Task: estimate the r2SCAN meta-GGA result for Ge4SiC (P3m1) (at 5 GPa).
Answer: cell volume per atom 17.6 Å^3/atom

Q: What does MACE-MPA-0 (machine-learned potential) give for HfCo2NiSi5 (P3m1) (+1.6% uniaxial strain along [0001])?
A: The cell volume per atom is 14.2 Å^3/atom.

Task: estimate the r2SCAN+D3(BJ) result for hcp Al (+0.8% uniaxial strain along [0001]) (remark: doubtful: the k-mesh, or the interpolation on it, may be too coarse).
Answer: cell volume per atom 15.8 Å^3/atom
In experiments on unstrained Al (Fm-3m), the volume is 16.41 Å³/atom (diffraction).

Task: estimate the r2SCAN meta-GGA result for Ba2CaCu2Tl2O8 (I4/mmm) (at 12 GPa).
Answer: cell volume per atom 13.4 Å^3/atom
In experiments on Ba2CaCu2Tl2O8 (I4/mmm) at ambient pressure, the volume is 14.52 Å³/atom (diffraction).

Q: What does PET-OMat-S (machine-learned potential) give for Ti4MoPt3 (P4/mmm)?
A: The cell volume per atom is 15.9 Å^3/atom.

Task: estimate the r2SCAN+rVV10 result for BaNiPdP4 (I-4m2).
Answer: cell volume per atom 18.5 Å^3/atom

Q: What does HSE06+D3 give for C4H3FeO4P (Cc)?
A: The cell volume per atom is 13.9 Å^3/atom.
As measured, it has a volume of 14.06 Å³/atom (123 K, diffraction).

Q: What does HSE06 hybrid DFT give for Nb2C (P-3m1) (+0.75% biaxial strain in the (10-10) plane)?
A: The cell volume per atom is 14.0 Å^3/atom.

Task: estimate the DFT (PBEsol) result for TiSi2O6 (C2).
Answer: cell volume per atom 14.6 Å^3/atom

Q: What does r2SCAN+D3(BJ) give for Ti3S4SeTe (P3m1)?
A: The cell volume per atom is 20.7 Å^3/atom.

Q: What does r2SCAN meta-GGA give for Ti3MoCo4 (R-3m)?
A: The cell volume per atom is 13.4 Å^3/atom.

Task: estimate the r2SCAN meta-GGA result for Be2Zn3Se3Te2 (Cm).
Answer: cell volume per atom 22.6 Å^3/atom

Q: What does HSE06 hybrid DFT give for rhombohedral BaBiO3 (R-3) (-1% uniaxial strain along [0001])?
A: The cell volume per atom is 16.4 Å^3/atom.
In the lab, unstrained BaBiO3 (R-3) shows a volume of 16.58 Å³/atom (diffraction).

Task: estimate the DFT (PBEsol) result for C14 PuOs2.
Answer: cell volume per atom 17.3 Å^3/atom
As measured, PuOs2 (Fd-3m) has a volume of 17.79 Å³/atom (diffraction).

Task: estimate the SevenNet-0 (machine-learned potential) result for RuAgF6 (P-31c) (at 5 GPa).
Answer: cell volume per atom 13.0 Å^3/atom

Q: What does HSE06 hybrid DFT give for K2NaZnF6 (I4/m)?
A: The cell volume per atom is 14.6 Å^3/atom.

Task: estimate the r2SCAN meta-GGA result for Hg5Se4Te (R3m) (-1.5% biaxial strain in the (0001) plane).
Answer: cell volume per atom 30.3 Å^3/atom

Task: estimate the PET-MAD-S 1.6 (machine-learned potential) result for ZrNbW4Cr2N4 (I4mm) (+1.2% uniaxial strain along [001]).
Answer: cell volume per atom 11.8 Å^3/atom

Q: What does vdW-DF-cx give for CsSnPBr6 (P312)?
A: The cell volume per atom is 39.4 Å^3/atom.

Task: estimate the HSE06+D3 result for SnBr4 (C2/c) (at 8 GPa).
Answer: cell volume per atom 26.2 Å^3/atom
Experiment gives SnBr4 (P21/c) at ambient pressure a volume of 38.96 Å³/atom (diffraction).

Q: What does SevenNet-l3i5 (machine-learned potential) give for Pd10AlGaAs2 (I4/mmm)?
A: The cell volume per atom is 15.9 Å^3/atom.

Q: What does DFT (PBEsol) give for Ge2Cd2S3Te (Cm)?
A: The cell volume per atom is 21.6 Å^3/atom.

Q: What does EAM (force field) give for TiPdNi4 (F-43m) (-1.2% uniaxial strain along [001])?
A: The cell volume per atom is 12.7 Å^3/atom.

Task: estimate the PET-OMat-S (machine-learned potential) result for Fe4CoIn2 (R-3m).
Answer: cell volume per atom 14.0 Å^3/atom